Calculated properties

Task: estimate the r2SCAN result for Al2AsSb [P3m1] (+1.5% uniaxial strain along [1-100]).
Answer: calculated E_g 0.6 eV

Task: estimate the PBEsol result for rhombohedral indium scandium zinc oxide InScZnO4 [R3m] (in the InGaZnO4 lattice).
Answer: calculated E_g 2.1 eV

Task: estimate the HSE06@PBE result for rhombohedral sodium lithium tantalum selenide NaLiTa2Se6 [R3].
Answer: calculated E_g 1.4 eV

As measured, unstrained Ba2ScTaO6 (Fm-3m) has a band gap of 4.66 eV (powder, diffuse reflectance).
Q: What does r2SCAN give for orthorhombic barium scandium tantalum oxide Ba2ScTaO6 [Amm2] (+0.5% uniaxial strain parallel to [010])?
A: The calculated E_g is 2.0 eV.

Task: estimate the PBEsol result for tetragonal barium strontium zirconium oxide BaSrZr2O6 [P4/mmm] (under 3 GPa pressure).
Answer: calculated E_g 3.3 eV

Measurements on unstrained HfNCl (β, R-3m) find a band gap of 3.5 eV (indirect, approximate).
Task: estimate the LDA result for rhombohedral HfNCl (hafnium chloronitride) [R-3m] ((0001) plane strained biaxially by +1.5%, remaining dimensions unchanged).
Answer: calculated E_g 2.1 eV

Q: What does MS2 give for cubic TiV2 intermetallic [Fd-3m]?
A: The calculated E_g is 0.0 eV.

Q: What does HSE06@PBE give for a sheet of WMoO4?
A: The calculated E_g is 1.9 eV.

Experimentally, InS (Pnnm) has a band gap of 1.9 eV (orthorhombic).
Task: estimate the HSE06 result for orthorhombic indium(II) sulfide [Pnnm].
Answer: calculated E_g 1.5 eV

Q: What does PBEsol give for MgZnSSe [P3m1] (+1.2% biaxial strain in the (0001) plane)?
A: The calculated E_g is 1.9 eV.

Task: estimate the PBE0@PBE result for hexagonal indium gallium sulfide InGaS2 [P-6m2] (under biaxial strain of +1.5% in the (0001) plane).
Answer: calculated E_g 2.2 eV

In the lab, HfO2 (amorphous) shows a band gap of 5.7 eV (electron energy loss spectroscopy).
Q: What does GW (G₀W₀@PBE) give for tetragonal hafnium(IV) oxide?
A: The calculated E_g is 6.3 eV.

Q: What does PBE+D3 give for monoclinic lithium silver chloride Li5AgCl6 [C2/m]?
A: The calculated E_g is 3.8 eV.

Q: What does PBE give for trigonal Cd3S2Se [P3m1] (under biaxial strain of +1.5% in the (0001) plane)?
A: The calculated E_g is 0.7 eV.

Q: What does HSEsol give for a sheet of Ga2Sb2S3Te3?
A: The calculated E_g is 1.0 eV.

Q: What does HSE06@PBE give for CsRbSn2Cl6 [P4/mmm]?
A: The calculated E_g is 1.0 eV.